{"compound": "TlSbO3", "space_group": "P63mc", "method": "HSE06", "calculated least direct gap [eV]": 3.63}
{"compound": "AuCsS3", "space_group": "No. 14", "method": "r²SCAN+rVV10", "density [g/cm³]": 4.96, "energy above competing phases [meV/atom]": 22, "cohesive energy [eV/atom]": 3.32}
{"compound": "chalcopyrite magnesium silicon arsenide", "method": "r²SCANh", "volume [Å³ per atom]": 23.3}
{"compound": "Cs2H5Rh", "space_group": "No. 63", "method": "HSE06", "calculated least direct gap [eV]": 2.53}
{"compound": "B2 PtAl", "space_group": "Pm-3m", "system": "no spin", "method": "r2SCAN", "density [g/cm³]": 12.79, "cohesive energy [eV/atom]": 5.62, "states at Fermi level [per eV per atom]": 0.31, "experiment": "PtAl (P213): density = 12.8 g/cm³ (X-ray)"}
{"compound": "GeNiPa", "space_group": "No. 62", "method": "r2SCAN", "energy of formation [eV per atom]": -0.61}
{"compound": "Pb2MnO4", "space_group": "P42/mbc", "method": "r2SCAN", "largest atomic moment [μB]": 2.52, "magnetisation [T]": 0.00, "lead of parallel spins over the best other order [meV per magnetic atom]": -5}
{"compound": "Ba2S6ScTa", "space_group": "No. 164", "method": "r²SCAN+rVV10", "volume [Å³ per atom]": 24.3}
{"compound": "AcAlF6", "space_group": "No. 166", "method": "r²SCAN0", "net moment [μB per atom]": 0.00}
{"compound": "RbLiMoO4 (rubidium lithium molybdate)", "space_group": "No. 173", "method": "r2SCAN", "calculated least direct gap [eV]": 4.99}
{"compound": "LiMgPO4 (lithium magnesium phosphate)", "space_group": "No. 62", "method": "r2SCAN", "calculated band gap [eV]": 6.48}
{"compound": "F6GdMnRb", "space_group": "No. 147", "method": "PBE", "density [g/cm³]": 5.03, "energy above competing phases [meV/atom]": 50, "cohesive energy [eV/atom]": 4.88}
{"compound": "B2O6PbTh", "space_group": "No. 148", "method": "r2SCAN", "volume [Å³ per atom]": 14.1}
{"compound": "AlB2-type calcium disilicide", "method": "r2SCAN", "calculated band gap [eV]": 0.00, "experiment": "CaSi2 (3-layer polytype, R-3m): band gap = 0 eV (metallic, no gap)"}
{"compound": "Ge3LaRh", "space_group": "No. 107", "method": "r2SCAN", "energy of formation [eV per atom]": -0.80}
{"compound": "GaO(OH) (gallium oxyhydroxide)", "space_group": "No. 29", "method": "HSE06", "calculated band gap [eV]": 5.11, "experiment": "GaO(OH) (Pnma): band gap = 4.9 eV (nanostructure, UV-vis absorption)"}